DFT results

compound	space group	system	experiment	method	remark	V/N [A^3/atom]
Li2SrI4	C2/m	-	-	hybrid DFT (HSE06)	-	40.1
orthorhombic RaAu2Br6	Immm, #71	-	-	hybrid DFT (HSE06)	doubtful: it relaxed to a cell whose proportions differ from the given one's by over 8%	33.8
orthorhombic HfWGa	Imma, #74	-	-	r²SCAN+SOC	-	17.3
Ti2CrH2	I4/mmm	-	-	OFR2	-	9.7
orthorhombic STe2	Fmmm, #69	-	-	vdW-DF3-opt2	-	29.9
rhombohedral CuNO3	R-3c, #167	-	-	DFT (PBEsol)	-	9.7
CTe2	Pa-3	at 6 GPa	-	r²SCAN+D3(BJ)	-	26.2
CaBeF4	I41/a	-	-	hybrid DFT (HSE06)	-	11.0
hexagonal BaAuAs	P-6m2, #187	-	-	DFT-LDA	-	26.1
Sr2IrAuC	P4/mmm	-	-	DFT (PBEsol)	-	22.4
fcc Ca	Fm-3m	+1.5% uniaxial strain along [111]	unstrained Ca (Fm-3m): volume 43.63 Å³/atom (299 K, diffraction)	DFT (PBEsol)	-	41.0
triclinic Sr2IrBiO6	P-1, #2	-	-	DFT (r2SCAN)	not the ground state; doubtful	14.3
tetragonal Ni2AuCu3	P4/mmm, #123	-	-	hybrid DFT (HSE06)	-	12.3
tetragonal Ga4AsSb3	P-4m2, #115	-	-	DFT (PBEsol)	doubtful: two programs disagree under PBEsol	27.1
RbCsAg3AuSb2	Cm	-	-	DFT (r2SCAN)	-	37.8
monoclinic Ag2Au2SnPbO4	C2, #5	+1% biaxial strain in the (001) plane	-	DFT (r2SCAN)	-	17.6
cubic RbI	F-43m, #216	-	RbI (Fm-3m): volume 49.21 Å³/atom (diffraction)	DFT (r2SCAN)	-	71.5
orthorhombic Hf2Nb2CN2	Imm2, #44	-	-	DFT-LDA	-	12.4
orthorhombic MgZnO2	Pmmn, #59	-	-	DFT-LDA	-	9.2
monoclinic CuScW2O8	C2/c, #15	-	-	hybrid DFT (HSE06)	-	11.6
trigonal AgAsSe	P-3m1, #164	-	-	DFT (PBEsol)	-	25.1
tetragonal AgIn2AsSe2	I-4m2, #119	-	-	TPSS	-	29.0
trigonal HgBiSb	P3m1, #156	-	-	mBEEF	-	30.2
monoclinic La2PdZn2	C2/m, #12	-	-	PET-OMAD-S (machine-learned potential)	-	22.0
orthorhombic TaVMn2	Cmmm, #65	-	-	SG4	-	12.7
α-W2C	P-3m1	-	-	DFT (r2SCAN)	-	12.5
trigonal LaScCu2O4	P-3m1, #164	-	-	MACE-MPA-0+D3(BJ) (machine-learned potential)	-	15.5
hexagonal YSeF	P63mc, #186	-	YSeF (Pnma): volume 21.28 Å³/atom (diffraction)	PBEsol+D3(BJ)	-	19.8
monoclinic Cu2AlGaSe2Te2	C2, #5	-	-	hybrid DFT (HSE06)	-	24.8
tetragonal BaAlGa2Si	I4mm, #107	-	-	TM	-	21.4
tetragonal LuInV2O8	I-4, #82	-	-	DFT (PBEsol)	-	11.0
trigonal TaTiN2	P321, #150	-	-	HSEsol+SOC	-	10.6